DFT results

crystal; symmetry; system; experiment; theory; E_form [eV atom⁻¹]
Ca₃Al₂Ge₃O₁₂ garnet; -; -; -; DFT-r2SCAN; -2.78
Hf₃RuOs₂; P4/mmm, tetragonal; -; -; DFT-r2SCAN; -0.83
Co3Ru; P-6m2; -; -; DFT-r2SCAN; 0.15
Ti₄C₃N; R3̄m, rhombohedral; -; -; DFT-r2SCAN; -1.25
Ho₆MgFeNi₈Sb₈; F4̄3m, cubic; -; -; DFT-r2SCAN; -0.79
Ba₅AgV₃O₁₂; P6₃/m, hexagonal; -; -; r2SCAN+U; -2.84
CaMg₃₀TiO₃₂; P4/mmm, tetragonal; -; -; r2SCAN+U; -3.01
MoB2; R-3m; -; MoB2 (hexagonal, P6/mmm): formation enthalpy = -96.2 kJ/mol (298 K); DFT-r2SCAN; -0.39
Cs₇Lu₃Ga₄HfO₁₆; P4̄, tetragonal; -; -; r2SCANh; -2.49
Ti₃Si₂N₆; P3̄m1, trigonal; -; -; DFT-r2SCAN; -1.53
MgZn₂P₂; P3̄m1, trigonal; -; -; DFT-r2SCAN; -0.49
ErZr3Ru4; Im-3m; -; -; DFT-r2SCAN; -0.67
InAlS₂; I4/mcm, tetragonal; -; -; r2SCAN+rVV10; -1.01
AgIn5S8; R-3m; no spin; -; DFT-r2SCAN; -0.68
CsAgTe; P6₃/mmc, hexagonal; -; -; r2SCAN+rVV10; -0.77
Ta₃V₅O₂₀; P1, triclinic; -; -; r2SCAN+U; -2.63
Y₅ZrN₄F₄; P2/m, monoclinic; -; -; r2SCAN+D4; -2.83
Mg₂HfB₆; P6/mmm, hexagonal; -; -; DFT-r2SCAN; -0.47
KCdCl₃ (potassium cadmium trichloride); R3̄, rhombohedral; -; KCdCl3 (Pnma): formation enthalpy = -844.7 kJ/mol (298 K, quoted from Glushko's handbook); r2SCAN+rVV10; -1.77
SrAl₂Ge₂; P3̄m1, trigonal; -; -; r2SCAN+rVV10; -0.49
La₂Be₂SiO₇; P4̄2₁m, tetragonal; -; -; DFT-HSE06; -3.26
Al2GeSe4; C2; -; -; r2SCAN+rVV10; -0.70
TlSbO₂; C2/c, monoclinic; -; -; DFT-r2SCAN; -1.20
SnGeSeS; Pmc2₁, orthorhombic; -; -; r2SCAN+rVV10; -0.35